Relaxed structures from a DFT study of Mg on Zn's site in ZnS (F-43m)

They can include metastable forms and reference structures, such as a clean host or a free molecule. Learned potentials proposed many of the starting structures, and made any amorphous part.

A periodic cell (MgS27Zn26), relaxed in r2SCAN with forces of up to 0.14 eV/Å left:
54
Lattice="-8.0852 0 8.0852 0 8.0852 8.0852 -8.0852 8.0852 0" pbc="T T T"
Zn -2.707 0.005 2.707
Zn -5.391 2.7 2.695
Zn -8.084 5.38 2.71
S -4.043 4.041 4.045
S -6.735 6.736 4.042
S -9.433 9.431 4.043
Zn -5.377 0.005 5.376
Zn -8.086 2.711 5.379
Zn -2.695 2.699 5.391
Zn -10.78 5.395 5.391
Zn -5.391 5.395 5.39
Zn -8.085 8.088 5.389
S -6.734 4.04 6.736
S -9.432 6.737 6.739
S -4.041 6.735 6.736
S -12.129 9.432 6.737
S -6.737 9.43 6.738
S -9.433 12.128 6.739
Zn -10.789 2.711 8.088
Zn -5.378 2.712 8.085
Zn -13.46 5.382 8.084
Zn -8.084 5.393 8.084
Zn -2.709 5.383 8.085
Zn -10.783 8.09 8.085
Zn -5.389 8.088 8.085
Zn -8.085 10.786 8.084
Mg -8.085 16.163 8.088
S -9.433 4.044 9.434
S -12.128 6.734 9.435
S -6.737 6.736 9.435
S -9.431 9.431 9.432
S -4.042 9.433 9.435
S -12.126 12.125 9.437
S -6.736 12.128 9.433
S -14.775 9.481 9.48
S -9.482 14.77 9.485
Zn -8.087 2.711 10.79
Zn -10.781 5.395 10.781
Zn -5.39 5.394 10.78
Zn -13.462 8.091 10.792
Zn -8.084 8.091 10.782
Zn -10.78 10.782 10.78
S -9.432 6.735 12.129
S -12.127 9.436 12.13
S -6.734 9.433 12.13
S -14.821 12.125 12.127
S -9.437 12.125 12.129
S -12.125 14.819 12.127
Zn -8.085 5.382 13.462
Zn -10.791 8.09 13.463
Zn -13.476 10.785 13.476
S -9.479 9.48 14.778
S -12.124 12.124 14.821
S -14.771 14.774 14.774

A periodic cell (MgS27Zn26, charge +2), relaxed in r2SCAN with forces of up to 0.16 eV/Å left:
54
Lattice="-8.0852 0 8.0852 0 8.0852 8.0852 -8.0852 8.0852 0" pbc="T T T"
Zn -2.685 2.805 0.172
Zn -5.37 2.705 2.716
Zn -0.17 2.805 2.681
Zn -5.184 7.815 2.901
S -4.043 4.098 4.041
S -6.812 6.758 4.01
S -9.457 9.443 4.009
Zn -2.914 7.817 5.171
Zn -8.068 13.34 5.334
Zn -2.718 2.708 5.366
Zn -7.916 2.804 5.402
Zn -5.353 5.498 5.351
Zn -8.127 8.145 5.393
Zn -5.421 10.759 5.417
S -6.701 4.25 6.697
S -9.465 6.772 6.704
S -12.16 9.444 6.713
S -6.742 9.417 6.74
S -9.439 12.092 6.733
S -4.009 6.76 6.81
S -8.837 1.624 7.337
Zn -5.403 2.807 7.911
Zn -10.776 8.144 8.043
Zn -8.087 5.538 8.084
Zn -5.397 8.145 8.123
Zn -8.086 10.768 8.084
Zn -10.836 13.34 8.105
Zn -5.337 13.338 8.064
Mg -8.09 15.598 8.08
S -7.328 1.628 8.839
S -12.162 6.758 9.357
S -9.431 9.417 9.428
S -12.205 12.022 9.445
S -6.731 12.091 9.438
S -9.472 4.249 9.472
S -6.706 6.772 9.464
S -4.01 9.441 9.456
S -9.566 14.616 9.568
Zn -10.753 10.759 10.75
Zn -5.394 5.384 10.776
Zn -10.82 5.499 10.816
Zn -8.048 8.145 10.773
Zn -8.105 13.337 10.834
Zn -10.814 16.15 10.812
S -12.134 9.418 12.121
S -14.81 12.024 12.052
S -12.128 14.777 12.129
S -9.361 6.76 12.161
S -6.715 9.44 12.16
S -9.447 12.02 12.204
Zn -13.444 16.151 13.443
Zn -10.778 13.467 13.477
S -14.688 14.615 14.687
S -12.051 12.02 14.808

A periodic cell (MgS64Zn63), relaxed in r2SCAN:
128
Lattice="-10.7802 0 10.7802 0 10.7802 10.7802 -10.7802 10.7802 0" pbc="T T T"
Zn -5.39 5.392 0.005
Mg -10.778 10.779 -0.001
Zn -2.71 -0.002 2.71
Zn -5.39 2.696 2.694
Zn -8.084 5.39 2.695
S -4.042 4.041 4.042
S -6.737 6.736 4.043
S -9.433 9.431 4.043
S -12.128 12.128 4.04
Zn -5.39 0.007 5.39
Zn -8.085 2.697 5.389
Zn -2.696 2.697 5.391
Zn -10.775 5.391 5.391
Zn -5.39 5.391 5.389
Zn -0.005 5.392 5.389
Zn -8.085 8.086 5.391
Zn -10.781 10.783 5.39
Zn -5.39 10.776 5.389
S -6.737 4.041 6.738
S -9.431 6.737 6.738
S -4.042 6.737 6.738
S -12.129 9.429 6.736
S -6.737 9.43 6.738
S -14.822 12.127 6.738
S -9.431 12.128 6.736
S -12.128 14.821 6.738
Zn -8.071 -0.001 8.07
Zn -10.784 2.712 8.072
Zn -5.389 2.697 8.085
Zn -8.085 5.392 8.085
Zn -2.696 5.39 8.084
Zn -10.781 8.086 8.085
Zn -5.39 8.087 8.085
Zn -13.475 10.78 8.085
Zn -8.085 10.782 8.085
Zn -10.779 13.477 8.085
S -9.433 4.043 9.433
S -12.129 6.735 9.431
S -6.738 6.737 9.431
S -14.824 9.428 9.431
S -9.432 9.431 9.433
S -4.042 9.432 9.434
S -17.517 12.127 9.433
S -12.127 12.126 9.432
S -6.736 12.128 9.431
S -14.822 14.821 9.432
S -9.431 14.823 9.431
S -12.128 17.517 9.432
Zn -8.072 2.712 10.783
Zn -10.782 5.393 10.781
Zn -5.391 5.392 10.775
Zn -18.849 8.072 10.777
Zn -13.475 8.086 10.779
Zn -8.085 8.086 10.781
Zn -2.711 8.072 10.783
Zn -16.168 10.782 10.779
Zn -10.78 10.782 10.78
Zn -5.391 10.783 10.781
Zn -13.475 13.477 10.781
Zn -8.085 13.477 10.779
Zn -10.78 16.171 10.78
S -12.128 4.038 12.128
S -14.822 6.737 12.129
S -9.43 6.735 12.13
S -17.518 9.432 12.128
S -12.127 9.431 12.128
S -6.735 9.429 12.129
S -14.824 12.128 12.13
S -9.432 12.126 12.128
S -4.039 12.127 12.127
S -17.507 14.831 12.128
S -12.129 14.823 12.13
S -6.737 14.82 12.129
S -14.833 17.505 12.128
S -9.432 17.517 12.129
S -20.171 12.167 12.169
S -12.169 20.173 12.167
Zn -10.774 2.713 13.489
Zn -13.475 5.392 13.475
Zn -16.17 8.087 13.475
Zn -10.78 8.086 13.475
Zn -18.851 10.786 13.491
Zn -13.475 10.782 13.475
Zn -8.085 10.781 13.475
Zn -16.172 13.479 13.477
Zn -10.781 13.477 13.475
Zn -18.863 16.17 13.476
Zn -13.477 16.174 13.477
Zn -16.169 18.864 13.477
Zn -10.785 18.853 13.489
S -12.129 6.737 14.822
S -14.822 9.43 14.822
S -9.43 9.429 14.824
S -17.507 12.127 14.833
S -12.13 12.128 14.824
S -6.738 12.127 14.822
S -20.211 14.833 14.835
S -14.822 14.821 14.823
S -9.432 14.821 14.822
S -17.518 17.516 14.823
S -12.126 17.506 14.833
S -14.834 20.21 14.834
Zn -13.475 8.087 16.17
Zn -10.78 10.782 16.168
Zn -18.863 13.478 16.169
Zn -13.477 13.479 16.172
Zn -16.17 16.172 16.17
Zn -18.863 18.865 16.172
Zn -13.477 18.864 16.168
S -12.128 9.432 17.519
S -14.833 12.127 17.506
S -9.433 12.126 17.518
S -17.518 14.821 17.518
S -12.127 14.831 17.508
S -20.212 17.505 17.508
S -14.822 17.516 17.518
S -17.507 20.212 17.508
Zn -10.777 8.072 18.849
Zn -13.491 10.787 18.851
Zn -16.169 13.478 18.863
Zn -18.863 16.173 18.863
Zn -13.477 16.17 18.863
Zn -16.172 18.865 18.863
S -12.167 12.166 20.172
S -14.834 14.833 20.211
S -17.507 17.506 20.213
S -20.171 20.169 20.171
Zn -13.489 13.492 21.554

A periodic cell (MgS27Zn26, charge +2), relaxed in DD-RSH-CAM with forces of up to 0.13 eV/Å left:
54
Lattice="-8.0852 0 8.0852 0 8.0852 8.0852 -8.0852 8.0852 0" pbc="T T T"
Zn -2.682 2.792 0.167
Zn -5.362 2.706 2.723
Zn -0.167 2.794 2.68
Zn -5.209 7.855 2.875
S -4.044 4.119 4.043
S -6.817 6.76 3.999
S -9.459 9.441 4.011
Zn -2.889 7.855 5.196
Zn -8.061 13.335 5.327
Zn -2.724 2.708 5.361
Zn -7.921 2.792 5.403
Zn -10.772 5.383 5.398
Zn -5.366 5.505 5.364
Zn -8.121 8.142 5.388
Zn -5.429 10.757 5.426
S -6.716 4.239 6.712
S -9.465 6.785 6.707
S -12.16 9.44 6.709
S -9.444 12.101 6.726
S -4 6.761 6.814
S -6.752 9.415 6.75
S -8.824 1.604 7.349
Zn -5.403 2.796 7.916
Zn -10.782 8.144 8.049
Zn -8.086 5.545 8.083
Zn -5.392 8.141 8.117
Zn -8.087 10.779 8.083
Zn -10.843 13.334 8.11
Zn -5.329 13.331 8.058
Mg -8.085 15.581 8.086
S -7.341 1.612 8.825
S -12.171 6.76 9.352
S -9.42 9.415 9.419
S -6.727 12.097 9.443
S -9.457 4.24 9.454
S -6.708 6.784 9.463
S -4.013 9.437 9.458
S -12.211 12.019 9.456
S -9.563 14.621 9.563
Zn -10.745 10.756 10.741
Zn -5.401 5.385 10.771
Zn -10.808 5.505 10.804
Zn -8.053 8.141 10.779
Zn -8.111 13.331 10.841
Zn -10.813 16.148 10.813
S -14.801 12.018 12.045
S -12.134 9.442 12.122
S -12.127 14.768 12.127
S -9.357 6.76 12.169
S -6.712 9.439 12.158
S -9.457 12.016 12.21
Zn -13.444 16.146 13.44
S -14.693 14.622 14.694
S -12.044 12.015 14.799

A periodic cell (MgS27Zn26), relaxed in HSE06 with forces of up to 0.17 eV/Å left:
54
Lattice="-8.0852 0 8.0852 0 8.0852 8.0852 -8.0852 8.0852 0" pbc="T T T"
Zn -2.704 0.003 2.705
Zn -5.39 2.699 2.695
Zn -8.087 5.387 2.702
S -4.04 4.041 4.041
S -6.739 6.734 4.043
S -9.432 9.432 4.041
Zn -5.383 0.006 5.382
Zn -8.085 2.705 5.387
Zn -2.695 2.7 5.39
Zn -10.779 5.393 5.39
Zn -5.389 5.395 5.39
Zn -8.086 8.091 5.389
S -6.738 4.044 6.739
S -9.43 6.735 6.736
S -4.041 6.735 6.741
S -12.126 9.431 6.739
S -6.737 9.432 6.739
S -9.431 12.127 6.738
Zn -10.787 2.706 8.082
Zn -5.386 2.706 8.084
Zn -13.467 5.388 8.085
Zn -8.087 5.395 8.087
Zn -2.703 5.386 8.087
Zn -10.778 8.089 8.084
Zn -5.389 8.092 8.085
Zn -8.086 10.785 8.086
Mg -8.081 16.163 8.086
S -9.433 4.038 9.435
S -12.127 6.738 9.434
S -6.734 6.736 9.432
S -9.433 9.431 9.435
S -4.039 9.431 9.434
S -12.129 12.124 9.433
S -6.737 12.126 9.434
S -14.796 9.46 9.459
S -9.463 14.795 9.462
Zn -8.083 2.707 10.787
Zn -10.779 5.397 10.779
Zn -5.39 5.394 10.78
Zn -13.471 8.091 10.787
Zn -8.085 8.088 10.779
Zn -10.779 10.787 10.78
S -9.433 6.738 12.13
S -12.125 9.431 12.126
S -6.738 9.431 12.128
S -14.819 12.125 12.13
S -9.429 12.124 12.13
S -12.129 14.819 12.131
Zn -8.085 5.388 13.466
Zn -10.787 8.092 13.471
Zn -13.474 10.782 13.475
S -9.456 9.457 14.8
S -12.129 12.126 14.822
S -14.791 14.791 14.792

A periodic cell (MgS27Zn26, charge +2), relaxed in HSE06:
54
Lattice="-8.0852 0 8.0852 0 8.0852 8.0852 -8.0852 8.0852 0" pbc="T T T"
Zn -2.691 2.803 0.171
Zn -5.363 2.707 2.722
Zn -0.171 2.805 2.689
Zn -5.189 7.823 2.896
S -4.044 4.111 4.043
S -6.813 6.753 4.008
S -9.461 9.442 4.012
Zn -2.908 7.823 5.177
Zn -8.066 13.339 5.331
Zn -2.724 2.71 5.361
Zn -7.917 2.803 5.394
Zn -10.771 5.385 5.399
Zn -5.364 5.493 5.362
Zn -8.123 8.144 5.388
Zn -5.429 10.757 5.426
S -6.714 4.236 6.71
S -9.463 6.784 6.709
S -12.16 9.441 6.707
S -6.752 9.414 6.75
S -9.444 12.096 6.726
S -4.009 6.753 6.81
S -8.826 1.632 7.347
Zn -5.394 2.806 7.913
Zn -10.783 8.146 8.046
Zn -8.086 5.543 8.083
Zn -5.392 8.144 8.119
Zn -8.088 10.778 8.083
Zn -10.839 13.338 8.105
Zn -5.334 13.335 8.062
Mg -8.085 15.59 8.086
S -7.34 1.64 8.827
S -12.162 6.753 9.356
S -9.42 9.413 9.419
S -6.727 12.092 9.443
S -9.459 4.238 9.456
S -6.71 6.783 9.461
S -4.013 9.438 9.461
S -12.203 12.027 9.453
S -9.575 14.613 9.575
Zn -10.745 10.756 10.741
Zn -5.402 5.386 10.77
Zn -10.81 5.492 10.805
Zn -8.051 8.144 10.78
Zn -8.107 13.335 10.837
Zn -10.818 16.149 10.817
S -12.133 9.431 12.122
S -14.805 12.026 12.053
S -12.127 14.764 12.127
S -9.362 6.753 12.16
S -6.71 9.44 12.158
S -9.454 12.024 12.202
Zn -13.439 16.148 13.436
S -14.681 14.614 14.682
S -12.052 12.023 14.802

A periodic cell (MgS27Zn26, charge +2), relaxed in DD-RSH-CAM:
54
Lattice="-8.0852 0 8.0852 0 8.0852 8.0852 -8.0852 8.0852 0" pbc="T T T"
Zn -2.686 2.83 0.149
Zn -5.389 2.695 2.694
Zn -0.154 2.831 2.682
Zn -2.713 5.412 2.711
Zn -5.227 7.804 2.861
S -4.043 4.063 4.042
S -6.795 6.731 4.035
S -9.43 9.45 4.006
Zn -2.862 7.807 5.231
Zn -8.078 13.333 5.272
Zn -2.697 2.692 5.388
Zn -7.93 2.83 5.397
Zn -10.787 5.402 5.387
Zn -5.375 5.407 5.375
Zn -8.093 8.115 5.388
Zn -5.398 10.772 5.396
S -6.75 4.257 6.745
S -9.483 6.809 6.688
S -12.163 9.449 6.738
S -6.737 9.435 6.733
S -9.445 12.123 6.727
S -4.04 6.734 6.796
S -8.825 1.603 7.345
Zn -5.4 2.832 7.927
Zn -8.084 5.663 8.083
Zn -10.782 8.117 8.079
Zn -5.393 8.12 8.094
Zn -8.088 10.787 8.081
Zn -10.903 13.333 8.092
Zn -5.271 13.334 8.077
Mg -8.084 15.563 8.085
S -7.347 1.61 8.818
S -9.427 4.258 9.421
S -12.137 6.736 9.375
S -9.432 9.435 9.432
S -4.009 9.453 9.427
S -6.73 12.12 9.437
S -6.69 6.808 9.483
S -12.22 12.031 9.47
S -9.568 14.592 9.565
Zn -5.387 5.401 10.786
Zn -8.082 8.116 10.784
Zn -2.702 8.086 10.782
Zn -10.772 10.769 10.769
Zn -8.092 13.331 10.895
S -14.786 12.032 12.036
S -9.379 6.733 12.138
S -12.128 9.388 12.127
S -12.128 14.822 12.127
S -6.741 9.451 12.157
S -9.472 12.033 12.216
Zn -5.39 8.084 13.469
S -14.689 14.592 14.688
S -12.04 12.033 14.783

A periodic cell (MgS27Zn26), relaxed in DD-RSH-CAM:
54
Lattice="-8.0852 0 8.0852 0 8.0852 8.0852 -8.0852 8.0852 0" pbc="T T T"
Mg -8.084 8.085 0.002
Zn -2.699 0.003 2.698
Zn -5.391 2.698 2.694
Zn -8.084 5.389 2.698
Zn -5.388 8.087 2.699
S -4.041 4.042 4.043
S -6.738 6.737 4.043
S -9.434 9.433 4.041
Zn -5.388 0.002 5.388
Zn -8.084 2.702 5.387
Zn -2.694 2.697 5.391
Zn -10.781 5.392 5.39
Zn -5.39 5.394 5.39
Zn -8.087 8.09 5.387
Zn -2.699 8.087 5.388
S -6.737 4.044 6.738
S -9.431 6.737 6.737
S -4.042 6.737 6.739
S -12.128 9.432 6.738
S -6.737 9.431 6.739
S -9.431 12.129 6.738
Zn -10.782 2.699 8.085
Zn -5.387 2.703 8.083
Zn -13.471 5.39 8.084
Zn -8.086 5.392 8.087
Zn -2.699 5.389 8.085
Zn -10.782 8.087 8.085
Zn -5.387 8.09 8.087
Zn -8.085 10.784 8.085
S -9.432 4.04 9.434
S -12.128 6.737 9.435
S -6.735 6.737 9.434
S -9.431 9.431 9.433
S -4.04 9.434 9.435
S -12.127 12.127 9.434
S -6.736 12.129 9.432
S -14.793 9.461 9.458
S -9.46 14.796 9.46
Zn -8.085 2.699 10.782
Zn -10.778 5.393 10.779
Zn -8.084 8.088 10.781
Zn -10.78 10.784 10.781
Zn -13.475 13.476 10.783
S -9.432 6.737 12.13
S -12.127 9.432 12.129
S -6.736 9.433 12.13
S -14.824 12.126 12.129
S -9.431 12.127 12.129
S -12.127 14.824 12.129
Zn -8.085 5.391 13.473
Zn -13.475 10.784 13.475
S -9.457 9.459 14.796
S -12.126 12.126 14.825
S -14.795 14.797 14.797
